First-principles data

At the HSE06+D3(BJ) level, C₄H₃Cl₂NS (space group No. 14) (at 3 GPa) (remark: without LO-TO splitting) shows a top zone-centre optical mode of 3290 cm-1.
At the PET-OMat-S (machine-learned potential) level, CaTaNbCo₃ (space group No. 139) (remark: without LO-TO splitting) shows a top zone-centre optical mode of 240 cm-1.
According to r²SCAN+D3(BJ), CO₂ (space group No. 167) (remark: without LO-TO splitting) has a top zone-centre optical mode of 2408 cm-1. When CO2 (alpha-CO2 (cubic), Pa-3) is measured, the highest zone-centre phonon is 2344 cm⁻¹ (film, 65 K, infrared transmission spectroscopy).
At the HSE06+D3(BJ) level, C₄H₁₂Br₆O₄Ta₂ (space group No. 2) (at 1 GPa) (remark: without LO-TO splitting) shows a top zone-centre optical mode of 3205 cm-1.